Mo$_3$S$_3$SeTe$_2$ (space group Cm) by rVV10 → electron effective mass m* 0.77 m_0
MnSiO$_3$ (space group R-3), +0.8% (0001) biaxial strain by HISS → atomic volume 9.5 Å^3/atom [experimental value: unstrained MnSiO3 (P-1): volume = 11.60 Å³/atom (diffraction)]
CaZnSSe (space group P-4m2) by r²SCAN+D4 → electron effective mass m* 0.24 m_0
RbAlBr6 (space group P1) by DFT-PBEsol (remark: doubtful) → direction-averaged hole mass m$_h$ (harmonic mean) 3.591 m_0
GeGaSbSe (space group P3m1) by HSE06+D3(BJ) → enthalpy of formation -0.24 eV per atom
ScAgTiS$_4$ (space group Imma) by DFT (r2SCAN) → enthalpy of formation -1.50 eV per atom
ScYN2 (space group P4mm) by DFT (r2SCAN) (remark: doubtful) → electron effective mass m* 0.23 m_0
BeZn2CdSeTe3 (space group Pm), at 2 GPa by hybrid DFT (HSE06) → atomic volume 26.2 Å^3/atom
InScAl$_3$Sb$_5$ (space group Imm2) by DFT-PBEsol (remark: doubtful) → electron effective mass m* 0.14 m_0
BeZnCd$_2$S$_2$Se$_2$ (space group Pm) by PET-OMAD-S (machine-learned potential) → Hill shear modulus 24.99 GPa, E$_{VRH}$ 66.30 GPa, highest Gamma-point phonon wavenumber of the calculated cell 541.9 cm^-1, ΔH$_{mix}$ relative to BeCdSSe (Pmc21) and ZnCdSSe (Pmc21) 8.039 meV/atom, isotropic Poisson ratio (VRH) 0.327, polycrystalline longitudinal sound velocity 4.428 km/s
PdInBi (space group P6$_3$mc) by hybrid DFT (HSE06) → DOS within ~0.2 eV of E$_F$ 0.417 states/eV per atom, Hill shear modulus 14.60 GPa, E$_{VRH}$ 40.83 GPa, elastic stiffness constant C$_{11}$ 88.45 GPa, elastic stiffness constant C$_{12}$ 66.30 GPa, elastic stiffness constant C$_{13}$ 49.69 GPa
Sr$_2$CaRuO$_6$ (space group I4/m) by rev-vdW-DF2 → DOS within ~0.2 eV of E$_F$ 0.430 states/eV per atom, spin polarisation of the electronic states near the Fermi level 84.01 %, maximum site-projected spin moment 1.262 μB
K$_4$SiGeAs$_4$ (space group I222) by HLE17 → electron effective mass m* 1.86 m_0
K$_2$Tl$_3$InBr$_6$ (space group C2) by DFT-PBEsol → bulk modulus K 19 GPa
MgNbGa2 (space group P4/mmm), on the lattice of MgZrGa2 by PET-OMAD-S (machine-learned potential) → lowest zone-centre optic mode frequency (negative when imaginary) 127.4 cm^-1
wolframite InTaO$_4$ by DFT (r2SCAN) → Hill shear modulus 76.27 GPa, E$_{VRH}$ 201.8 GPa, isotropic Poisson ratio (VRH) 0.323, polycrystalline longitudinal sound velocity 5.971 km/s, transverse acoustic velocity v$_T$ in polycrystalline form 3.052 km/s